DFT results

r²SCAN run on tetragonal Mn4Ir4P (P4/nmm, no. 129) finished: volumetric mass density = 13.50 g/cm3, decomposition energy (negative if stable) = 75 meV atom⁻¹, atomization energy per atom = 5.43 eV/atom, N(E_F) = 0.38 per eV per atom
r2SCAN+U run on monoclinic RbCoO2 (P21/c, no. 14) finished: atomic volume = 18 Å³ per atom
GGA-PBE run on cubic CsSnCl3 (P213, no. 198) finished: atomic volume = 43 Å³ per atom; vs experiment: CsSnCl3 (Pm-3m): volume = 33.35 Å³/atom (diffraction)
r²SCAN run on tetragonal ZnFeGaSe4 (I-4, no. 82) finished: ΔE_f = -0.6 eV/atom
r2SCAN+rVV10 run on monoclinic RbMn2AlO6 (Cm, no. 8) finished: atomic volume = 14 Å³ per atom
HSE run on cubic NaBeSb (P213, no. 198) finished: calculated smallest direct gap = 1.63 eV
r²SCAN run on tetragonal ScBeP (P4/nmm, no. 129) finished: calculated band gap = 0.0 eV
r²SCAN run on cubic LiPtAs (P213, no. 198) finished: magnetic moment = 0.0 μB/atom